| compound | symmetry | case | experiment | functional | result |
|---|---|---|---|---|---|
| Ge3Si5C4 | P3m1 | - | - | PBEsol | calculated density 3.965 g/cm3; ⟨dNN⟩ 1.989 Å; a 3.154 Å; c-axis length 19.76 Å; average first-shell bond length around the Ge site 2.714 Å |
| alpha-cristobalite silicon(IV) oxide | - | +1% [110] uniaxial strain | unstrained SiO2 (P41212): volume = 14.27 Å³/atom (296 K, diffraction) | PET-OMat-S (machine-learned potential) | average volume per atom 15.5 Å³/atom |